1. GaAl2As3 (P3m1), (11-20) surface, 6.0 Å film: HSE06@PBE computed E_g (direct) 1.212 eV
2. (001) monoclinic ZrO2 surface (C2/m), slab thickness = 13.0 Å: HSE06 hybrid DFT computed E_g (direct) 5.771 eV [measured: bulk ZrO2 (monoclinic, P21/c): smallest direct gap = 5.3 eV (electron energy loss spectroscopy)]